Calculated properties

Within DFT-LDA, F12 Mn1 Sn1 Tl4 (R-3m) (under 2 GPa) is found to have a largest atomic spin magnetic moment of 2.812 Bohr magnetons.
Al1 In2 N2 P1 (P3m1) (applied [11-20]–[1-100] shear of +1.12%) was studied in SevenNet-l3i5 (machine-learned potential), where its E(ε) − E(0) equals 0.219 meV atom⁻¹ and its shear stress τ equals 0.380 GPa.
Within DFT (PBEsol), Co1 V1 (Pm-3m) (+1% axial strain along [110] at fixed cross-section) is found to have a local orbital moment on the most magnetic species of 0.038 Bohr magnetons, an E(ε) − E(0) of 1.062 meV atom⁻¹ and a stress along the uniaxial loading direction (positive for tension) of 3.256 GPa.
Within DFT (r2SCAN), Cs4Au2AsP (Amm2) (-2.4% uniaxial strain along [100], other dimensions held) is found to have a hole effective mass (harmonic mean over directions) of 0.913 m_e, an E(ε) − E(0) of 1.787 meV atom⁻¹ and a stress along the uniaxial loading direction (positive for tension) of -0.612 GPa.
Within rev-vdW-DF2, P (Pa-3) (under 3 GPa) is found to have a volume of 14 Å³ per atom. In experiments on P (Cmce) at ambient pressure, the volume is 19.03 Å³/atom (293 K, diffraction).
Rb2TeO2F4 (I4/m) was studied in SevenNet-0 (machine-learned potential), where its ΔEf equals -2.1 eV/atom.
Within DFT (PBEsol), Ca6 Mg2 N1 (Fm-3m) is found to have a volume of 30 Å³ per atom.
orpiment (As₂S₃) (P2₁/c) was studied in rev-vdW-DF2, where its calculated energy band gap equals 1.6 eV. In experiments on it, the band gap is 2.6 eV (orpiment, approximate).
beta-MoSi2 (P6222) (-1.5% uniaxial strain along [11-20]) was studied in DFT (PBEsol), where its median of the optical transition energies equals 3.052 eV, its E(ε) − E(0) equals 3.880 meV atom⁻¹ and its stress along the uniaxial loading direction (positive for tension) equals -6.216 GPa.
Within PBEsol+SOC, Mg2 S1 Se1 (P3m1) is found to have a hole effective mass (harmonic mean over directions) of 0.631 m_e.
Hf2FeSi (Pmmn) was studied in DFT (r2SCAN), where its D_calc equals 10.80 g/cm3, its average nearest-neighbor distance equals 2.568 angstrom, its a equals 3.562 angstrom, its b equals 3.824 angstrom, its unit-cell edge length c equals 9.956 angstrom and its minimum pair distance r_min around Fe sites equals 2.437 angstrom.
Within vdW-DF-cx, Au1 Hf4 In3 (I4/mmm) is found to have an average DOS within approximately ±0.2 eV of the Fermi level of 0.739 states/eV per atom.